## Mo2Ir2PtB5 (space group Imm2)
r2SCAN results
remark: metallic, and in good metals electrons carry most of the heat
Pugh ratio (K/G): 1.89
v$_l$: 6.28 km/s
transverse sound velocity: 3.50 km/s
mean sound velocity v$_m$: 3.89 km/s
Θ$_D$: 525 K
κ$_{min}$: 1.5 W m-1 K-1

## monoclinic Cr$_2$N (space group P2/c)
r2SCAN results
Pugh ratio (K/G): 1.40
v$_l$: 6.95 km/s
transverse sound velocity: 4.21 km/s
mean sound velocity v$_m$: 4.65 km/s
Θ$_D$: 628 K
κ$_{min}$: 1.8 W m-1 K-1

## triclinic Rb$_5$Co$_2$O$_4$ (space group P$\bar{1}$)
r2SCAN results
Pugh ratio (K/G): 2.95
v$_l$: 3.19 km/s
transverse sound velocity: 1.54 km/s
mean sound velocity v$_m$: 1.73 km/s
Θ$_D$: 181 K
κ$_{min}$: 0.43 W m-1 K-1

## Ag2CuFeF7 (space group C2/c)
r2SCAN+U results
Pugh ratio (K/G): 3.21
v$_l$: 4.39 km/s
transverse sound velocity: 2.06 km/s
mean sound velocity v$_m$: 2.32 km/s
Θ$_D$: 291 K
κ$_{min}$: 0.84 W m-1 K-1

## alpha-FeSi$_2$
r2SCAN results
remark: metallic, and in good metals electrons carry most of the heat
Pugh ratio (K/G): 1.40
v$_l$: 8.71 km/s
transverse sound velocity: 5.26 km/s
mean sound velocity v$_m$: 5.82 km/s
Θ$_D$: 751 K
κ$_{min}$: 2.0 W m-1 K-1
measured: FeSi2 (Cmce): mean speed of sound 5.663 km/s (average sound velocity), Debye temperature 630 K (0 K, calorimetric, heat capacity)

## tetragonal Pd$_4$Pt$_5$Cu (space group P4/mmm)
r2SCAN results
remark: metallic, and in good metals electrons carry most of the heat
Pugh ratio (K/G): 3.52
v$_l$: 4.32 km/s
transverse sound velocity: 1.96 km/s
mean sound velocity v$_m$: 2.21 km/s
Θ$_D$: 268 K
κ$_{min}$: 0.76 W m-1 K-1

## tetragonal Hg$_3$ZnSe$_4$ (space group I$\bar{4}$2m)
r2SCAN+rVV10 results
Pugh ratio (K/G): 3.57
v$_l$: 3.18 km/s
transverse sound velocity: 1.44 km/s
mean sound velocity v$_m$: 1.62 km/s
Θ$_D$: 161 K
κ$_{min}$: 0.37 W m-1 K-1

## trigonal ZnNiCoF$_6$ (space group P$\bar{3}$1c)
r2SCAN+U results
Pugh ratio (K/G): 2.62
v$_l$: 5.92 km/s
transverse sound velocity: 2.98 km/s
mean sound velocity v$_m$: 3.34 km/s
Θ$_D$: 445 K
κ$_{min}$: 1.3 W m-1 K-1

## monoclinic PdSnS$_4$ (space group P2/m)
r2SCAN+rVV10 results
Pugh ratio (K/G): 1.66
v$_l$: 3.99 km/s
transverse sound velocity: 2.30 km/s
mean sound velocity v$_m$: 2.56 km/s
Θ$_D$: 278 K
κ$_{min}$: 0.64 W m-1 K-1

## tetragonal BaCoSi (space group P4/nmm)
r2SCAN+rVV10 results
remark: metallic, and in good metals electrons carry most of the heat
Pugh ratio (K/G): 1.88
v$_l$: 3.41 km/s
transverse sound velocity: 1.90 km/s
mean sound velocity v$_m$: 2.12 km/s
Θ$_D$: 215 K
κ$_{min}$: 0.47 W m-1 K-1

## monoclinic Bi$_2$NiF$_8$ (space group C2/m)
r2SCAN+U+rVV10 results
Pugh ratio (K/G): 2.62
v$_l$: 3.53 km/s
transverse sound velocity: 1.77 km/s
mean sound velocity v$_m$: 1.99 km/s
Θ$_D$: 255 K
κ$_{min}$: 0.73 W m-1 K-1

## tetragonal IrGa$_4$Al (space group I4/mcm)
r2SCAN results
remark: metallic, and in good metals electrons carry most of the heat
Pugh ratio (K/G): 2.86
v$_l$: 4.42 km/s
transverse sound velocity: 2.16 km/s
mean sound velocity v$_m$: 2.42 km/s
Θ$_D$: 283 K
κ$_{min}$: 0.75 W m-1 K-1